First-principles data

ordered Bi2Te1.5Se1.5 (R-3m); PBE+D3(BJ); atomic volume 31 Å³/atom
TlSe-type InTlTe2; SevenNet-0 (machine-learned potential) (remark: doubtful: it relaxed to a cell whose proportions differ from the given one's by over 8%); atomic volume 31 Å³/atom; vs experiment: volume = 32.38 Å³/atom (diffraction)
Au2GaSn2Bi (P-4m2); PET-OMat-S (machine-learned potential); atomic volume 26 Å³/atom
ordered Sc0.75In0.25N (C2/m); PET-OMat-S (machine-learned potential); atomic volume 12 Å³/atom
LiOH (P4/nmm); PBEsol+D3(BJ); atomic volume 8 Å³/atom; vs experiment: volume = 9.08 Å³/atom (diffraction)
Zr5AlSn3 (P63/mcm); GGA-PBEsol; atomic volume 21 Å³/atom; vs experiment: volume = 21.16 Å³/atom (diffraction)
ordered Mg0.25Zn0.75O (Pm-3m); GGA-PBE; atomic volume 10 Å³/atom
Ti2GeO6 (C2); GGA-PBEsol; atomic volume 17 Å³/atom
RuFeCl6 (R3); rev-vdW-DF2; atomic volume 22 Å³/atom
NaLaO2 (R-3m); PBE+D3(BJ); atomic volume 16 Å³/atom
CdZn2Se3 (P3m1); DFT-LDA; atomic volume 23 Å³/atom
WGeSi (I4mm); DFT-LDA; atomic volume 14 Å³/atom
Ga4SbP3 (P-43m); GGA-PBE; atomic volume 23 Å³/atom
RbTi2CP (P4mm); GGA-PBEsol; atomic volume 23 Å³/atom
tetragonal zircon BiVO4 (I41/amd); SevenNet-0 (machine-learned potential); atomic volume 15 Å³/atom; vs experiment: volume = 14.63 Å³/atom (diffraction)
In2B2AlSb5 (C2221); GGA-PBEsol; atomic volume 26 Å³/atom
ordered Sn0.5Ge0.5Se (P21/m); rev-vdW-DF2; atomic volume 26 Å³/atom
Ca6SiGeO2 (Imm2); PBE+D3(BJ); atomic volume 21 Å³/atom
V2ON (P4/mmm); PET-MAD-S 1.6 (machine-learned potential); atomic volume 9 Å³/atom
ordered Ga0.8Al0.2Sb (Imm2); r2SCAN meta-GGA; atomic volume 29 Å³/atom
MgZnGa4O8 (F-43m); GFN1-xTB (tight binding); atomic volume 11 Å³/atom
NbW2 (P-3m1); PET-MAD-S 1.6 (machine-learned potential); atomic volume 17 Å³/atom
NaYbS2 (R-3m); GGA-PBE; atomic volume 22 Å³/atom; vs experiment: volume = 22.07 Å³/atom (diffraction)
GeSi5 (Imm2); GFN1-xTB (tight binding); atomic volume 22 Å³/atom